Within RPBE, the (11-20) facet of wurtzite cadmium(II) selenide (10.8 Å thick film) is found to have an electron affinity of 4.1 eV. As measured, CdSe (wurtzite, P63mc) has an electron affinity of 4.95 eV (300 K).
A neutral vacant Ga site in InGa2P2Sb [I-4m2] (30-atom simulation cell) was studied in DFT (PBEsol), where its average outward displacement of the defect's nearest neighbors equals -0.298 angstrom and its greatest distance moved by any host atom equals 0.523 angstrom.
The (010) surface of Ge2NPO [Cc] (6.2 Å film) was studied in MACE-MPA-0 (machine-learned potential), where its γ_surf equals 0.5 J m-2.
Within SevenNet-0 (machine-learned potential), the (0001) facet of α-quartz germanium(IV) oxide [P3_221] (7.5 Å thick film) is found to have a γ_surf of 0.8 J m-2.
A neutral vacant Te site in WNbS3Te [P3m1] (24-atom simulation cell) was studied in PBE+D3(BJ) (remark: doubtful), where its density of electronic states g(E) within roughly 0.4 eV on either side of the Fermi level equals 0.333 states/eV per atom.
A Zn atom occupying a Ga lattice site in CGSe (CuGaSe2) [P3m1] (1 in every 9 substituted) was studied in DFT (r2SCAN), where its density of electronic states g(E) within roughly 0.4 eV on either side of the Fermi level equals 0.149 states/eV per atom.
Within DFT (PBE), the (001) facet of scheelite-type hafnium germanate (10.6 Å thick film) is found to have an average distance from each atom to its closest neighbor of 1.858 angstrom, a film thickness measured between the outermost atomic centers of 9.790 angstrom and a shortest interatomic distance d_min of 1.803 angstrom.
Within DFT (PBE), ordered Hf0.25Ti0.75Si [Pm] is found to have a cell parameter a of 5.084 angstrom, a b of 3.685 angstrom, a length of lattice vector c of 6.649 angstrom and a β (conventional cell) of 90.51 °.
Within PET-OMAD-S (machine-learned potential), gold sesquioxide (Au2O3) [Fdd2] is found to have a cell volume per atom of 13 Å3/atom. Measurements on it find a volume of 12.95 Å³/atom (diffraction).
A 2D slab of Bi2Sb2SeSTe4 [Cm] (N = 3 layers) was studied in PBE0@PBE (remark: doubtful), where its E_vac − E_VBM equals 5.9 eV.
A neutral Li interstitial in InGaAl2Se6 [R3] (30-atom simulation cell) was studied in DFT (PBEsol), where its greatest distance moved by any host atom equals 0.289 angstrom.
Within optB88-vdW, a Li atom occupying a Mg lattice site in MgCNi3 [Pm-3m] (25% Li substitution) (remark: doubtful) is found to have a density of electronic states g(E) within roughly 0.4 eV on either side of the Fermi level of 0.662 states/eV per atom.